* Ba6Nb5S17 (P1): DFT (r2SCAN) shear modulus of elasticity 10 GPa, Young's modulus 28 GPa
* BaPdTeO6 (P312, no. 149): HSE06 with spin-orbit coupling calculated bandgap energy 3.27 eV
* TiCoNi2 (Amm2): DFT (r2SCAN) (remark: 33% if the elements aren't told apart) percentage of total facet area from the dominant form in the equilibrium morphology 23 %
* MgHg2Cd2Te5 (1 0 0) (I-4m2, no. 119): DFT (r2SCAN) E_surf 0.24 J/m^2
* AuZr7O16 (P1): DFT (r2SCAN) (remark: the magnetic order is undecided) largest atomic magnetic moment 0.38 Bohr magnetons, magnetization 0.04 T, ferromagnetic stabilization energy relative to the lowest competing magnetic order -1 meV per magnetic atom
* CaHg7Zn8S16 (P1, no. 1): r²SCANh ΔHf -0.71 eV atom⁻¹
* Ti5GaSb2 (I4/mcm, no. 140): DFT (r2SCAN) magnetic moment 0.00 Bohr magnetons per atom
* layered perovskite Rb2MgF4: r²SCAN+rVV10 ΔHf -3.42 eV atom⁻¹
* Li2AuSn (F-43m, no. 216): DFT (r2SCAN) volume per atom 17.0 A^3/atom [experimental value: volume 16.68 Å³/atom (diffraction)]
* HgIn2O4 (Fd-3m): DFT (r2SCAN) magnetic moment 0.00 Bohr magnetons per atom
* oxalonitrile (Pa-3, no. 205): r²SCAN+rVV10, without spin-orbit coupling, over all directions CBM effective mass 6.56 m₀
* Ba2Si5N8 (Pmn21, no. 31): evGW0 calculated bandgap energy 4.85 eV [experimental value: optical gap 4.0 eV (reflection spectrum)]
* RbGeS2 (Pnma, no. 62): DFT (r2SCAN) volume per atom 29.2 A^3/atom
* erbium(III) selenite (P-1, no. 2): derived from HSE06, and from the study of self-trapping (r²SCAN, with the carrier's self-interaction removed), with any spin-orbit correction (remark: 4f levels left out) calculated bandgap with any SOC correction, minus the depth of the hole polaron level 3.73 eV
* Nb3B3C (0 1 0) (Cmcm, no. 63): DFT (r2SCAN) (remark: on the Nb side of (010), next to Nb) r2SCAN final-state (FS) energy of H2O split into neighbouring adsorbates -2.54 eV
* Gd12Ta3AsO28 (C2/m): DFT (r2SCAN) (remark: the magnetic order is undecided) largest atomic magnetic moment 6.87 Bohr magnetons, magnetization 0.55 T, ferromagnetic stabilization energy relative to the lowest competing magnetic order -3 meV per magnetic atom
* Tl2CdSnTe4 (I-42m): hybrid DFT (HSE06) valence-band Nv*K* at the HSE06 level 1.4, mh* in the lightest direction (HSE06) 0.29 m₀, HSE06-calculated hole mass mh along the highest-mass direction 1.51 m₀, minimum vertical separation between the two highest valence bands near the VBM (HSE06) 0.59 eV, assured HSE06 complexity factor for holes 1.4, assured DOS mass md* for holes from HSE06 0.50 m₀
* Zr2MoIn (P4/mmm, no. 123): DFT (r2SCAN) K0 123 GPa
* LaCuTeS (1 0 2) (P21/c, no. 14): DFT (r2SCAN) E_surf 0.53 J/m^2
* Na3ErBr6 (P21/c, no. 14): r²SCAN+rVV10 (remark: 4f moments left out) magnetic moment 0.00 Bohr magnetons per atom
* Ag16Mg8Ga7SbF56 (C2/m, no. 12): DFT (r2SCAN) ΔHf -2.52 eV atom⁻¹
* Ta5Mo (P4/mmm, no. 123): DFT (LDA) shear modulus of elasticity 71 GPa, Young's modulus 193 GPa
* LaSc3Te6 (P21/c, no. 14): r²SCAN+rVV10 calculated bandgap energy 0.48 eV
* LaYSe3 (Cmcm, no. 63): DFT (r2SCAN) K0 65 GPa
* olivine-type NaGdGeO4: r²SCAN+rVV10 shear modulus of elasticity 44 GPa, Young's modulus 113 GPa
* TiGeO4 (Cmmm): hybrid DFT (HSE06) calculated bandgap energy 2.97 eV
* Y2ScRu (Pnma, no. 62): DFT (r2SCAN) K0 66 GPa
* Zr3IrN (Cmcm, no. 63): DFT (r2SCAN) shear modulus of elasticity 82 GPa, Young's modulus 214 GPa
* ordered Mg0.8Zn0.2Se (P3m1, no. 156): DD-RSH-CAM with spin-orbit coupling calculated Eg^dir − Eg (DD-RSH-CAM) 0.00 eV
* AsTeSe2 (P1): r²SCAN+rVV10 shear modulus of elasticity 6 GPa, Young's modulus 14 GPa
* GdIrIn (P-62m, no. 189): DFT (r2SCAN) magnetic moment 0.00 Bohr magnetons per atom
* Sc2SbSe (Pnma): DFT (r2SCAN) surface energy of the most stable facet and termination 0.81 J/m^2